First-principles data

## intermetallic CaMgAu2Al [I-4m2]
PBEsol results
frequency of the lowest Γ-point optical mode (negative values denote imaginary frequencies): 67.79 cm^-1
ρ_ph(300 K) in the ab plane: 12.25 micro-ohm cm
ρ_c (phonon-limited, 300 K): 15.19 micro-ohm cm
electron-phonon coupling parameter: 0.393
electronic mean free path ℓ at 300 K: 9.068 nm

## Pt2SSe5Ta [P3m1], +0.8% biaxial strain in the (0001) plane
rVV10 results
V/N: 22 Å^3/atom

## intermetallic MoRh2Zn [P4/mmm]
optB86b-vdW results
calculated VBM–CBM gap: 0.0 eV

## MnCoSe2 [P-4m2]
HSE06 results
remark: doubtful
calculated VBM–CBM gap: 0.4 eV

## strontium manganese fluoride SrMnF6 [R-3m]
N12 results
frequency of the lowest Γ-point optical mode (negative values denote imaginary frequencies): 27.21 cm^-1

## alpha-cristobalite-like carbon dioxide [P4_12_12]
PBEsol results
frequency of the lowest Γ-point optical mode (negative values denote imaginary frequencies): 158.3 cm^-1
average lattice thermal conductivity at 300 K: 44.72 W/m-K
lattice thermal conductivity perpendicular to the c axis at 300 K: 43.99 W/m-K
κ_L along the c axis at 300 K: 46.19 W/m-K
isotopically pure lattice thermal conductivity κ_pure at 300 K, averaged over x, y and z: 44.82 W/m-K

## ordered Al1.5Ga0.5Te3 [P1]
SevenNet-0 (machine-learned potential) results
polycrystalline transverse sound velocity: 1.546 km/s
Θ_D (elastic): 160.1 K

## MgCd2ZnSO3 [Pm]
SevenNet-0 (machine-learned potential) results
frequency of the lowest Γ-point optical mode (negative values denote imaginary frequencies): 58.04 cm^-1

## lead mercury tin selenide Pb2HgSnSe4 [R-3m]
PBEsol results
V/N: 26 Å^3/atom

## fluorite cadmium(II) fluoride [Fm-3m]
r²SCAN results
V/N: 13 Å^3/atom
observed: volume 13.03 Å³/atom (diffraction)

## intermetallic CoCuPt8 [Cmmm]
EAM (force field) results
remark: without LO-TO splitting
highest optical phonon frequency at Γ: 226 cm^-1

## Al2B3N5 [R3m], at 10 GPa
r²SCAN results
frequency of the lowest Γ-point optical mode (negative values denote imaginary frequencies): 145.4 cm^-1
average lattice thermal conductivity at 300 K: 108.3 W/m-K
lattice thermal conductivity perpendicular to the c axis at 300 K: 134.3 W/m-K
isotopically pure lattice thermal conductivity κ_pure at 300 K, averaged over x, y and z: 114.1 W/m-K

## lithium rhenium bromide Li2ReBr6 [R-3]
rVV10 results
remark: not the ground state
elastic stiffness constant C44: 6.74 GPa
largest normal-mode wavenumber at the simulation cell's Brillouin-zone center: 258.5 cm^-1
highest spin moment of any atom: 2.122 μ_B
Voigt-Reuss-Hill Poisson ratio ν_VRH: 0.272

## CHf3N2Ti6 [C2/m]
PET-OMat-S (machine-learned potential) results
Hill shear modulus: 72.05 GPa
E_VRH: 183.4 GPa
largest normal-mode wavenumber at the simulation cell's Brillouin-zone center: 649.8 cm^-1
Voigt-Reuss-Hill Poisson ratio ν_VRH: 0.273
aggregate compressional wave velocity V_P: 5.408 km/s
polycrystalline transverse sound velocity: 3.023 km/s

## francium potassium silver telluride FrKAg2Te2 [P-3m1]
PBEsol results
remark: without LO-TO splitting
highest optical phonon frequency at Γ: 142 cm^-1

## palladium aluminum silicide PdAl4Si [P4/mmm]
AM05 results
ΔE_f: -0.3 eV per atom

## yttrium lutetium vanadium oxide YLuV2O8 [I-4m2]
HISS results
calculated direct band gap: 5.391 eV
harmonic mean of the directional hole effective masses: 4.224 mₑ
Hill shear modulus: 59.00 GPa
E_VRH: 156.4 GPa
elastic stiffness constant C11: 270.5 GPa
elastic stiffness constant C12: 51.78 GPa

## Hg2S5SeZn4 [R3m], +2% biaxial strain in the (0001) plane, other dimensions held
HSE06 results
⟨d_NN⟩: 2.408 Å
minimum first-shell distance around Se: 2.486 Å
longest Se–neighbour distance in the first coordination sphere: 2.661 Å

## rubidium chromium fluoride Rb2CrF5 [P4/mmm], +1.5% biaxial strain in the (001) plane
HSE06 results
magnetic moment: 0.0 μB/atom

## CsNaSeF6 [P312], -1% biaxial strain in the (0001) plane
PBEsol results
V/N: 20 Å^3/atom

## intermetallic Ti2Sn [P6_3/mmc], -3% biaxial strain in the (0001) plane
PBEsol results
density of electronic states g(E) within roughly 0.2 eV on either side of the Fermi level: 0.585 states/eV per atom
total energy per atom referenced to zero strain: 34.62 meV per atom
avg. in-plane stress (+ = tension): -11.16 GPa

## indium lead antimonide InPbSb [P3m1]
r²SCAN results
V/N: 31 Å^3/atom

## VB2 [R-3m], -1.6% uniaxial strain along [0001]
PBEsol results
frequency of the lowest Γ-point optical mode (negative values denote imaginary frequencies): 298.7 cm^-1

## intermetallic WPtRh [I4mm]
optB86b-vdW results
remark: doubtful
c-axis unscreened plasma energy: 3.625 eV

## AsBiCaMg2 [P3m1]
PET-MAD-S 1.6 (machine-learned potential) results
V/N: 27 Å^3/atom

## cesium lithium gallium fluoride Cs2LiGaF6 [Fm-3m]
r²SCAN results
frequency of the lowest Γ-point optical mode (negative values denote imaginary frequencies): -71.27 cm^-1
orientationally averaged electronic relative permittivity ε_r,∞: 2.331
n_avg (long-wavelength limit, mean over directions): 1.527
optical anisotropy Δn (n_e − n_o): 0.000

## AgBa2CuF2Te2 [P-4m2], at 1 GPa
PBEsol results
V/N: 23 Å^3/atom

## Al3AsNP [P3m1], -0.5% biaxial strain in the (11-20) plane
PBEsol results
remark: without LO-TO splitting
highest optical phonon frequency at Γ: 672 cm^-1

## intermetallic YCu2Al3 [P6/mmm], +1.5% shear strain between [0001] and [11-20]
PBEsol results
density of electronic states g(E) within roughly 0.2 eV on either side of the Fermi level: 0.263 states/eV per atom
total energy per atom referenced to zero strain: 0.951 meV per atom
shear stress τ: 1.257 GPa

## BaO3Sb [R-3]
LDA results
ΔE_f: -2.4 eV per atom

## BBi5Ga3In [R3m]
HSE06 results
ΔE_f: 0.2 eV per atom

## Al6P5As [P-4m2]
PBEsol results
V/N: 21 Å^3/atom